DFT results

At the PET-OMAD-S (machine-learned potential) level, rock-salt CHf (Fm-3m) shows a Voigt–Reuss–Hill shear modulus of 160.0 GPa, a Hill Young's modulus EH of 388.8 GPa, an elastic modulus C11 of 513.5 GPa, an elastic modulus C12 of 84.03 GPa, an elastic modulus C44 of 131.2 GPa and a VRH Poisson's ratio of 0.215. As measured, it has a shear modulus of 179 GPa (ceramic, 298 K, self-bonded sintered compact), a Young's modulus of 424 GPa (rock salt), a C11 of 500 GPa (B1 NaCl, 298 K), a C12 of 114 GPa (B1 NaCl, 298 K), a C44 of 180 GPa (B1 NaCl, 298 K) and a Poisson's ratio of 0.166 (polycrystal, 95% dense, 298 K).
According to MACE-MPA-0 (machine-learned potential), Ba2BiO6Sn (Fm-3m) has a Voigt–Reuss–Hill shear modulus of 66.50 GPa, a Hill Young's modulus EH of 166.9 GPa, an elastic modulus C11 of 223.0 GPa, an elastic modulus C12 of 58.51 GPa, an elastic modulus C44 of 57.68 GPa and a VRH Poisson's ratio of 0.255.
According to GGA-PBEsol, Ni3O6Pt (R3) has a Voigt–Reuss–Hill shear modulus of 82.48 GPa, a Hill Young's modulus EH of 220.4 GPa, an elastic modulus C11 of 344.6 GPa, an elastic modulus C12 of 180.9 GPa, an elastic modulus C13 of 172.0 GPa and an elastic modulus C33 of 287.8 GPa.
At the PET-MAD-S 1.6 (machine-learned potential) level, MgCd3Zn2S6 (P3m1) shows a Voigt–Reuss–Hill shear modulus of 19.62 GPa, a Hill Young's modulus EH of 53.32 GPa, an elastic modulus C11 of 87.67 GPa, an elastic modulus C12 of 49.75 GPa, an elastic modulus C13 of 45.82 GPa and an elastic modulus C33 of 110.9 GPa.
At the PET-OMat-S (machine-learned potential) level, Li3Se4Ta (P-43m) shows a Voigt–Reuss–Hill shear modulus of 5.20 GPa, a Hill Young's modulus EH of 13.16 GPa, an elastic modulus C11 of 24.83 GPa, an elastic modulus C12 of 1.65 GPa, an elastic modulus C44 of 2.83 GPa and a VRH Poisson's ratio of 0.266.
At the GGA-PBEsol level, Cd2K2S4Sr (C2/m) shows a Voigt–Reuss–Hill shear modulus of 12.31 GPa, a Hill Young's modulus EH of 31.86 GPa, a maximum zone-centre phonon frequency ω_max of the modelled cell of 296.7 cm-1, a VRH Poisson's ratio of 0.294, a longitudinal wave speed cL in a polycrystal of 3.429 km s⁻¹ and a S-wave velocity of the polycrystalline material of 1.853 km s⁻¹.
According to GGA-PBEsol, ordered CaC2N2Se1.5S0.5 (P1) has a Voigt–Reuss–Hill shear modulus of 16.30 GPa, a Hill Young's modulus EH of 41.34 GPa, a maximum zone-centre phonon frequency ω_max of the modelled cell of 2027 cm-1, a VRH Poisson's ratio of 0.268, a longitudinal wave speed cL in a polycrystal of 4.134 km s⁻¹ and a S-wave velocity of the polycrystalline material of 2.327 km s⁻¹.
According to PET-OMAD-S (machine-learned potential), AsGe3P2 (C2/m) has a Voigt–Reuss–Hill shear modulus of 31.37 GPa, a Hill Young's modulus EH of 75.74 GPa, a VRH Poisson's ratio of 0.207, a longitudinal wave speed cL in a polycrystal of 4.239 km s⁻¹, a S-wave velocity of the polycrystalline material of 2.576 km s⁻¹ and a Debye temperature from elastic constants of 308.3 K.
According to PET-OMAD-S (machine-learned potential), BPt3Y (P4mm) has a Voigt–Reuss–Hill shear modulus of 58.99 GPa, a Hill Young's modulus EH of 160.3 GPa, an elastic modulus C11 of 254.4 GPa, an elastic modulus C12 of 159.0 GPa, an elastic modulus C13 of 155.2 GPa and an elastic modulus C33 of 261.3 GPa.
According to SevenNet-l3i5+D3(BJ) (machine-learned potential), Mg2CdTeO6 (R3) has a Voigt–Reuss–Hill shear modulus of 54.49 GPa, a Hill Young's modulus EH of 143.6 GPa, an elastic modulus C11 of 226.4 GPa, an elastic modulus C12 of 106.5 GPa, an elastic modulus C13 of 78.36 GPa and an elastic modulus C33 of 209.7 GPa.
At the MACE-MPA-0 (machine-learned potential) level, AuO2Sb (P21/m) shows a Voigt–Reuss–Hill shear modulus of 10.73 GPa, a Hill Young's modulus EH of 29.41 GPa, a maximum zone-centre phonon frequency ω_max of the modelled cell of 523.5 cm-1, a VRH Poisson's ratio of 0.370, a longitudinal wave speed cL in a polycrystal of 2.495 km s⁻¹ and a S-wave velocity of the polycrystalline material of 1.132 km s⁻¹.
According to PET-OMAD-S (machine-learned potential), schiavinatoite (BNbO4) has a Voigt–Reuss–Hill shear modulus of 139.3 GPa, a Hill Young's modulus EH of 354.4 GPa, an elastic modulus C11 of 498.8 GPa, an elastic modulus C12 of 32.48 GPa, an elastic modulus C13 of 187.3 GPa and an elastic modulus C33 of 573.4 GPa.
At the PET-OMAD-S (machine-learned potential) level, ordered In3Se0.5S1.5 (Pm) shows a Voigt–Reuss–Hill shear modulus of 14.53 GPa, a Hill Young's modulus EH of 38.86 GPa, a maximum zone-centre phonon frequency ω_max of the modelled cell of 205.9 cm-1, an In3Se2–In3S2 mixing energy (R-3m endmembers as reference) of 2.991 meV atom⁻¹, a VRH Poisson's ratio of 0.337 and a longitudinal wave speed cL in a polycrystal of 3.159 km s⁻¹.
At the PET-OMat-S (machine-learned potential) level, ordered Mg0.5Cd0.5SiSbP (C2) shows a Voigt–Reuss–Hill shear modulus of 26.19 GPa, a Hill Young's modulus EH of 67.43 GPa, a maximum zone-centre phonon frequency ω_max of the modelled cell of 418.9 cm-1, a MgCdSi2P4–MgCdSi2Sb4 mixing energy (I-4 endmembers as reference) of 47.11 meV atom⁻¹, a VRH Poisson's ratio of 0.287 and a longitudinal wave speed cL in a polycrystal of 4.674 km s⁻¹.
At the PET-OMat-S (machine-learned potential) level, NbNiSn (P63/mmc) shows a Voigt–Reuss–Hill shear modulus of 59.41 GPa, a Hill Young's modulus EH of 157.6 GPa, an elastic modulus C11 of 233.3 GPa, an elastic modulus C12 of 136.0 GPa, an elastic modulus C13 of 104.5 GPa and an elastic modulus C33 of 211.8 GPa.
At the PET-OMat-S (machine-learned potential) level, Pd2Si3 (P63/mmc) shows a Voigt–Reuss–Hill shear modulus of 35.01 GPa, a Hill Young's modulus EH of 96.53 GPa, an elastic modulus C11 of 165.3 GPa, an elastic modulus C12 of 121.1 GPa, an elastic modulus C13 of 100.5 GPa and an elastic modulus C33 of 222.2 GPa.
At the PET-OMat-S (machine-learned potential) level, LiBTiO4 (I-4) shows a Voigt–Reuss–Hill shear modulus of 41.62 GPa, a Hill Young's modulus EH of 102.8 GPa, an elastic modulus C11 of 111.4 GPa, an elastic modulus C12 of 30.16 GPa, an elastic modulus C13 of 46.32 GPa and an elastic modulus C33 of 113.4 GPa.
At the GGA-PBEsol level, As2B4PSb (Pmm2) shows a Voigt–Reuss–Hill shear modulus of 120.4 GPa, a Hill Young's modulus EH of 278.8 GPa, a VRH Poisson's ratio of 0.158, a Vickers hardness HV from an empirical formula of 18.18 GPa and a longitudinal wave speed cL in a polycrystal of 7.619 km s⁻¹.
According to PET-MAD-S 1.6 (machine-learned potential), ordered Mg0.2Zn0.8Se (I-4m2) has a Voigt–Reuss–Hill shear modulus of 26.74 GPa, a Hill Young's modulus EH of 69.52 GPa, an elastic modulus C11 of 100.8 GPa, an elastic modulus C12 of 25.33 GPa, an elastic modulus C13 of 46.56 GPa and an elastic modulus C33 of 82.44 GPa.
At the SevenNet-0 (machine-learned potential) level, CuGe2SiSr (I4mm) shows a Voigt–Reuss–Hill shear modulus of 16.21 GPa, a Hill Young's modulus EH of 44.94 GPa, an elastic modulus C11 of 77.63 GPa, an elastic modulus C12 of 62.42 GPa, an elastic modulus C13 of 54.36 GPa and an elastic modulus C33 of 94.95 GPa.
At the SevenNet-0 (machine-learned potential) level, Sn2GeSi (Pmm2) (remark: doubtful: it relaxed to a cell whose proportions differ from the given one's by over 8%) shows a Voigt–Reuss–Hill shear modulus of 13.20 GPa, a Hill Young's modulus EH of 36.25 GPa, a VRH Poisson's ratio of 0.373, a Vickers hardness HV from an empirical formula of 1.993 GPa, a longitudinal wave speed cL in a polycrystal of 3.626 km s⁻¹ and a S-wave velocity of the polycrystalline material of 1.631 km s⁻¹.
According to GGA-PBEsol, CdCu2S3SnTe (Cm) has a Voigt–Reuss–Hill shear modulus of 23.08 GPa, a Hill Young's modulus EH of 62.12 GPa, a maximum zone-centre phonon frequency ω_max of the modelled cell of 318.6 cm-1, a Cu2CdSnTe4–Cu2CdSnS4 mixing energy (I-42m endmembers as reference) of 24.63 meV atom⁻¹, a VRH Poisson's ratio of 0.346 and a longitudinal wave speed cL in a polycrystal of 4.283 km s⁻¹.
At the GGA-PBEsol level, ordered Ba0.5Ca0.5AgP (P-3m1) shows a Voigt–Reuss–Hill shear modulus of 37.43 GPa, a Hill Young's modulus EH of 94.07 GPa, an elastic modulus C11 of 142.5 GPa, an elastic modulus C12 of 50.22 GPa, an elastic modulus C13 of 37.85 GPa and an elastic modulus C33 of 75.71 GPa.
According to PET-OMAD-S (machine-learned potential), ordered Ga0.75Al0.25As0.25Sb0.75 (P3m1) has a Voigt–Reuss–Hill shear modulus of 28.42 GPa, a Hill Young's modulus EH of 72.11 GPa, an elastic modulus C11 of 90.72 GPa, an elastic modulus C12 of 36.06 GPa, an elastic modulus C13 of 25.79 GPa and an elastic modulus C33 of 111.8 GPa.